Calculated properties

Bi$_{2}$HfSb (space group Cmc2$_{1}$)
functional: MACE-MPA-0 (machine-learned potential)
V/N: 27 Å3/atom

stannite Cu$_{2}$GeHgS$_{4}$, -1% biaxial strain in the (100) plane
functional: DFT-PBEsol
V/N: 20 Å3/atom
observed: unstrained Cu2GeHgS4 (I-42m): volume = 19.84 Å³/atom (diffraction)

OSc$_{2}$Sn (space group P6$_{3}$/mmc)
functional: DFT-r2SCAN
V/N: 17 Å3/atom

Pt$_{3}$Rb$_{2}$S$_{4}$ (space group Fmmm), -3% biaxial strain in the (001) plane
functional: DFT (LDA)
V/N: 23 Å3/atom
observed: unstrained Pt3Rb2S4 (Fmmm): volume = 25.59 Å³/atom (diffraction)